crystal; space group; system; theory; remark; result; observed
Al₃PAs₂; I4̄m2; using the Ga₃PAs₂ cell parameters; DFT (LDA); -; "average nearest-neighbor distance 2.389 Å; Al-site bond length averaged over the 4 nearest neighbours 2.398 Å"; -
Ta₂NiS₅; Cmcm; +1% equibiaxial strain in (010); PBE+D3(BJ); -; "E(ε) − E(0) 2.139 meV atom⁻¹; mean in-plane normal stress in the tension-positive convention 1.670 GPa"; -
Cd₂Mg₂S₃Se; Pmm2; -; DFT (LDA); -; harmonic average of the effective mass of holes over crystal directions 0.451 m_e; -
Ag₂H₂PCl; Amm2; -; PBE+D3(BJ); -; "length of lattice vector a 3.553 Å; unit-cell edge length b 4.095 Å; lattice parameter c 12.48 Å; density 5.199 g cm⁻³; average nearest-neighbor distance 1.991 Å; shortest Ag–neighbor distance in the first coordination shell 2.047 Å"; -
PbGe; P6₃mc; -; DFT-PBEsol; -; "density of states N(E) averaged over approximately EF ± 0.2 eV 0.164 states/eV per atom; GH 19.35 GPa; Young's modulus (Voigt–Reuss–Hill average) 50.33 GPa; elastic stiffness constant C11 68.87 GPa; elastic stiffness constant C12 29.28 GPa; elastic stiffness constant C13 26.44 GPa"; -
AlN; F4̄3m; -; PET-OMAD-S (machine-learned potential); -; volume per atom 10.5 Å^3/atom; AlN (P63mc): volume = 10.43 Å³/atom (diffraction)
RuPdZn2; Pmm2; -; PET-MAD-S 1.6 (machine-learned potential); -; B0 161 GPa; -
Ti₂VS₄Se₂; P3m1; -3% equibiaxial strain in (0001); hybrid DFT (HSE06); -; magnetization M 0.11 μ_B/atom; -
Al4Sb3As; Amm2; +1.6% biaxial strain in the (001) plane, other dimensions held; DFT-PBE; without LO-TO splitting; ω_max(Γ) 328 cm⁻¹; -
Hf₄NbN₅; R3̄m; -; MACE-MPA-0 (machine-learned potential); -; "elastic stiffness constant C44 150.6 GPa; Poisson's ratio (Hill) 0.308; longitudinal wave speed cL in a polycrystal 5.934 km/s; polycrystalline transverse sound velocity 3.123 km/s; Debye characteristic temperature from elastic data 460.1 K"; -
CdCu; P4mm; -; PBE+D3; -; volume per atom 15.8 Å^3/atom; -
LaFeSe₃; Pm3̄m; -; SevenNet-l3i5 (machine-learned potential); -; "longitudinal wave speed cL in a polycrystal 3.860 km/s; polycrystalline transverse sound velocity 1.746 km/s; Debye characteristic temperature from elastic data 209.0 K"; -
InAlP₂; P4̄m2; ε_[001] = +1%, uniaxial; DFT-PBEsol; -; static k value 12.1; -
CrAsSe4; -; sheet, -1.5% biaxial strain in its plane; HSEsol; doubtful: this k-mesh is coarse for a metal; WF 5.79 eV; -
Mo2C; Pbcn; at 7.5 GPa; DFT-PBE; -; computed E_gap 0.00 eV; Mo2C (Pbcn) at ambient pressure: band gap = 0 eV (a metal, no gap)
In₂AlP₃; P3m1; under biaxial strain of +2% in the (112̄0) plane, other dimensions fixed; DFT-PBE; doubtful; "average ε∞ 10.67; static refractive index n(0) averaged over directions 3.267"; -
InTe; -; 2D sheet; DFT (r2SCAN); -; CBM depth below vacuum 3.95 eV; -
KLaTi₂O₆; Amm2; ε_[001] = -2%, uniaxial; DFT-PBE; -; "E(ε) − E(0) 2.895 meV atom⁻¹; applied uniaxial stress (σ > 0 for tension) -3.629 GPa"; -
Pd₃Bi₂AlCl₂; I4̄m2; pressure: 0.5 GPa; PBE+D3(BJ); -; density of states N(E) averaged over approximately EF ± 0.2 eV 0.316 states/eV per atom; -
greenockite (CdS); -; -; DFT-PBE; -; me* 0.12 m_e; electron mass = 0.2 m_e (at Γ)
Ga₂Al₂P₃As; Cm; ε = +1.5% along [001], all other strain components zero; DFT-PBE; -; "average nearest-neighbor distance 2.406 Å; shortest Ga–neighbor distance in the first coordination shell 2.408 Å; first-shell Ga bond distance (max.) 2.475 Å"; -
TiCrP; P6̄2m; pressure: 5 GPa; PET-MAD-S 1.6 (machine-learned potential); -; volume per atom 12.4 Å^3/atom; TiCrP (P-62m) at ambient pressure: volume = 12.96 Å³/atom (diffraction)
PbGe₇; P3m1; -; PET-MAD-S 1.6 (machine-learned potential); without LO-TO splitting; ω_max(Γ) 275 cm⁻¹; -
RuIr; R-3m; +2.4% shear strain between [0001] and [1-100]; DFT (r2SCAN); -; "density of states N(E) averaged over approximately EF ± 0.2 eV 0.883 states/eV per atom; average Fermi velocity 7.118 10⁵ m/s; E(ε) − E(0) 5.536 meV atom⁻¹; shear stress 5.259 GPa"; -